Computed values

Calculations on Cl6CsHgSb in P312 with r2SCAN yield a bandgap (r2SCAN, SOC not included) of 2.79 eV. With r2SCAN, we obtain for AsBiF8 in P21/m a bandgap (r2SCAN, SOC not included) of 5.19 eV. Calculations on AsCd2La2O2P in P4mm with r2SCAN yield a bandgap (r2SCAN, SOC not included) of 1.65 eV. Calculations on SSeSn in P63mc with r2SCAN yield a bandgap (r2SCAN, SOC not included) of 1.06 eV. In the lab, SSeSn (alloy, P-3m1) shows a band gap of 1.59 eV (nanostructure, diffuse reflectance). Calculations on GaSe in C2/m with r2SCAN yield a bandgap (r2SCAN, SOC not included) of 1.74 eV. When GaSe (phase not stated) is measured, the band gap is 2.0 eV. With r2SCAN, we obtain for Cd3KO4Rb in Cm a bandgap (r2SCAN, SOC not included) of 0.82 eV. Calculations on CuInZrSe3 in P21/m with r2SCAN yield a bandgap (r2SCAN, SOC not included) of 0.52 eV. With r2SCAN, we obtain for KTl3Be2F8 in P-3m1 a bandgap (r2SCAN, SOC not included) of 4.95 eV. Calculations on RbAgZrSe3 in P21/m with r2SCAN yield a bandgap (r2SCAN, SOC not included) of 0.77 eV. With r2SCAN, we obtain for HgIInSe in P3m1 a bandgap (r2SCAN, SOC not included) of 1.01 eV. Calculations on GeInO6Sb in P42nm with r2SCAN yield a bandgap (r2SCAN, SOC not included) of 1.53 eV. Calculations on Ac2Cl7K in R-3m with r2SCAN yield a bandgap (r2SCAN, SOC not included) of 5.58 eV. Calculations on SrBi2Mo4O16 in C2/c with r2SCAN yield a bandgap (r2SCAN, SOC not included) of 3.16 eV. With r2SCAN, we obtain for Sr3Te2O9 in P63/mmc a bandgap (r2SCAN, SOC not included) of 3.22 eV. With r2SCAN, we obtain for As4Ga4HgSe in R3m a bandgap (r2SCAN, SOC not included) of 0.58 eV. Calculations on sodium tetratungstate in C2/m with r2SCAN yield a bandgap (r2SCAN, SOC not included) of 1.69 eV. In the lab, Na2W4O13 (P-1) shows a band gap of 3.1 eV. Calculations on C14H10Cl2N2 in P21/c with r2SCAN yield a bandgap (r2SCAN, SOC not included) of 2.40 eV. Calculations on AlBiO6Te in P-31c with r2SCAN yield a bandgap (r2SCAN, SOC not included) of 3.00 eV. With r2SCAN, we obtain for C24H22O4 in P-1 a bandgap (r2SCAN, SOC not included) of 3.20 eV. With r2SCAN, we obtain for C13H14O3S in P-1 a bandgap (r2SCAN, SOC not included) of 3.64 eV. Calculations on GaNb2Rh2Sb in I-42d with r2SCAN yield a bandgap (r2SCAN, SOC not included) of 0.51 eV. With r2SCAN, we obtain for AsAu2Na4Sb in Amm2 a bandgap (r2SCAN, SOC not included) of 0.58 eV. With r2SCAN, we obtain for AgPb2Cl5 in C2/c a bandgap (r2SCAN, SOC not included) of 2.67 eV. With r2SCAN, we obtain for BiTe3Y in P21/m a bandgap (r2SCAN, SOC not included) of 1.24 eV. Calculations on high-barium disilicate with r2SCAN yield a bandgap (r2SCAN, SOC not included) of 5.47 eV. With r2SCAN, we obtain for C12H8N6O2S in C2/c a bandgap (r2SCAN, SOC not included) of 3.10 eV. Calculations on BrCaCl2Tl in Cmcm with r2SCAN yield a bandgap (r2SCAN, SOC not included) of 4.26 eV. Calculations on Na4Lu(CO3)3F in Cc with r2SCAN yield a bandgap (r2SCAN, SOC not included) of 5.34 eV. With r2SCAN, we obtain for O6RhSbSr2 in P21/c a bandgap (r2SCAN, SOC not included) of 0.83 eV. Calculations on BaCeAg2Cl8 in P-1 with r2SCAN yield a bandgap (r2SCAN, SOC not included) of 0.41 eV. Calculations on MgPt2Sb2Zr in I-42d with r2SCAN yield a bandgap (r2SCAN, SOC not included) of 0.35 eV. Calculations on BiKO6Te in P312 with r2SCAN yield a bandgap (r2SCAN, SOC not included) of 2.10 eV.